Q: What does r2SCAN give for NaZr3TiN5 [C2/m]?
A: The shear modulus is 164.5 GPa and the Young's modulus is 399 GPa.

Q: What does r²SCAN, of the electrons alone, at long wavelengths give for monoclinic Cd$_{3}$KCsO$_{4}$ [Cm, monoclinic]?
A: The refractive index is 2.109 and the birefringence is 0.150.

Q: What does r2SCAN give for cubic RuZrNaH$_{6}$ [F$\bar{4}$3m, cubic]?
A: The energy of formation is -0.3 eV/atom.

Q: What does r2SCAN give for Pd3TlH [Pm-3m]?
A: The net moment is 0.0 μB/atom.

Q: What does r2SCAN give for cubic PdMgLiGe [F$\bar{4}$3m, cubic]?
A: The net moment is 0.0 μB/atom.

Q: What does PBEsol give for Ba2CuZn [R3m]?
A: The logarithmic mean energy of the phonons that couple is 6.6 meV, the London penetration depth without defects is 65 nm, the coherence length without defects is 2658 nm and the product of λ and the phonons' mean square energy is 36 meV².

Q: What does r2SCAN give for cubic MgCa [Pm$\bar{3}$m, cubic]?
A: The share of sunlight that a flat surface absorbs is 30 %, the plasmonic quality −ε1/ε2 at 250 nm is 0.44, the reflectance at 250 nm is 32 % and the transmittance of daylight through a film 10 nm thick is 42 %.

Q: What does r2SCAN give for cubic Nb$_{3}$ScC$_{4}$ [Pm$\bar{3}$m, cubic]?
A: The density is 6.77 g/cm³, the energy above competing phases is 20 meV/atom, the cohesive energy is 7.43 eV/atom and the states at Fermi level is 0.29 per eV per atom.

Task: estimate the HSE06 result for triclinic ZnP$_{2}$S$_{3}$ [P$\bar{1}$, triclinic].
Answer: calculated least direct gap 1.66 eV

Task: estimate the r²SCAN+rVV10 result for CsCdAuSe2 [Cmme].
Answer: energy of formation -0.8 eV/atom

Task: estimate the r2SCAN result for tetragonal AlGaCu$_{2}$Se$_{4}$ [I$\bar{4}$, tetragonal].
Answer: density-of-states mass of the electrons 0.13 mₑ, electron mass in the lightest direction 0.13 mₑ, electron mass in the heaviest direction 0.14 mₑ, electrons' distance to the next band at their edge 1.16 eV, density-of-states mass of the holes 0.91 mₑ and hole mass in the lightest direction 0.62 mₑ

Task: estimate the HSE06+D3 result for rhombohedral Zn$_{2}$TeI$_{2}$ [R$\bar{3}$m, rhombohedral].
Answer: energy of formation -0.3 eV/atom

Q: What does HSE06 give for monoclinic hafnium trisulfide [P2$_{1}$/m, monoclinic]?
A: The calculated least direct gap is 2.02 eV.
As measured, HfS3 (monoclinic ZrSe3-type, P21/m) has a smallest direct gap of 2.3 eV (nanostructure, UV-vis-NIR absorption).

Q: What does r²SCAN+rVV10 give for RbSnAs [P63mc]?
A: The calculated Kane energy of the transition across the least direct gap is 2.26 eV and the calculated height of the onset of absorption above the band gap is 0.42 eV.

Task: estimate the r²SCAN+rVV10 result for Hg3PbBi [I4mm].
Answer: density 12.84 g/cm³, energy above competing phases 76 meV/atom, cohesive energy 1.50 eV/atom and states at Fermi level 0.41 per eV per atom

Q: What does r²SCAN+rVV10 give for CrSeS [C2/m]?
A: The density-of-states mass of the electrons is 0.97 mₑ, the electron mass in the lightest direction is 0.17 mₑ, the electron mass in the heaviest direction is 2.79 mₑ, the electrons' distance to the next band at their edge is 0.40 eV, the density-of-states mass of the holes is 1.39 mₑ and the hole mass in the lightest direction is 0.23 mₑ.

Q: What does r²SCAN+rVV10 give for monoclinic TiNaRbSe$_{3}$ [C2/c, monoclinic]?
A: The density is 3.86 g/cm³, the energy above competing phases is 8 meV/atom and the cohesive energy is 3.90 eV/atom.

Q: What does r2SCAN give for hexagonal PtSr [P6$_{3}$/mmc, hexagonal]?
A: The volume is 28 Å³/atom.

Task: estimate the HSE06 result for orthorhombic lithium disilicate [Ccc2, orthorhombic].
Answer: calculated least direct gap 7.24 eV

Q: What does r²SCAN+D4 give for Li2CN2 [I4/mmm]?
A: The energy of formation is -0.8 eV/atom.

Q: What does r²SCAN+U give for orthorhombic tungsten trioxide [Ima2, orthorhombic]?
A: The net moment is 0.0 μB/atom.

Q: What does HSE06 with spin-orbit coupling give for In3Se3Cl [P3m1]?
A: The excess of the least direct gap over the band gap with spin-orbit coupling in HSE06 is 0.26 eV and the valley splitting of the valence edge in HSE06 is 40 meV.

Q: What does r2SCAN give for cubic TaK$_{3}$S$_{4}$ [I$\bar{4}$3m, cubic]?
A: The volume is 29 Å³/atom.
Experiment gives TaK3S4 (Pnma) a volume of 29.71 Å³/atom (293 K, diffraction).

Task: estimate the r2SCAN result for tetragonal CdRb$_{2}$F$_{4}$ [I4/mmm, tetragonal].
Answer: volume 19 Å³/atom